First-principles data

With r2SCAN+D4, we obtain for In5As2Sb3 (space group R3m) (-0.75% biaxial strain in the (11-20) plane) a computed VBM–CBM gap of 0.00 eV. Measurements on unstrained InAs0.4Sb0.6 (alloy, F-43m) find an optical gap of 0.1 eV (298 K, approximate composition of gap minimum; may be raised by Moss-Burstein shift, optical absorption).
With evGW@r2SCAN, we obtain for ordered Cs₀.₅Rb₂.₅AuBr₂ (space group C2/m) (-1% biaxial strain parallel to (001)) a computed VBM–CBM gap of 6.02 eV.
With HSE06, we obtain for CaSr3S4 (space group P4/mmm) a computed VBM–CBM gap of 3.40 eV.
Calculations on P₄RuSi₄ (space group P1) with SOGGA11 yield a computed VBM–CBM gap of 1.29 eV. In experiments on it, the optical gap is 1.9 eV (at an unstated temperature, by diffuse reflectance).
With HSE03, we obtain for Y3PtNi2 (space group P4/mmm) a computed VBM–CBM gap of 0.00 eV.
With optB86b-vdW, we obtain for Ag₃FO₄S (space group P-43m) a computed VBM–CBM gap of 0.70 eV.
Calculations on AuInLaSr (space group F-43m) with r2SCAN yield a computed VBM–CBM gap of 0.00 eV.
Calculations on Cd5ZnS4Te2 (space group P3m1) with HSE06 yield a computed VBM–CBM gap of 0.68 eV.
With HISS, we obtain for ordered Ga₀.₄Al₀.₆P₀.₈As₀.₂ (space group Imm2) (-1.2% biaxial strain parallel to (010)) a computed VBM–CBM gap of 2.36 eV.
Calculations on Mg₂O₄Si (space group P-3m1) (uniaxially strained by +1.2% along [11-20]) with r2SCANh yield a computed VBM–CBM gap of 6.48 eV. Experimentally, unstrained Mg2O4Si (forsterite, Pnma) has a band gap of 8.7 eV (300 K, normal-incidence specular reflectance).
With HSE06, we obtain for BeS₄Zn₃ (space group P-43m) (uniaxially strained by +0.8% along [001]) a computed VBM–CBM gap of 3.99 eV.
With HSE06, we obtain for AlAsO₄ (space group P2₁) (at the lattice parameters of AlPO₄) a computed VBM–CBM gap of 6.38 eV.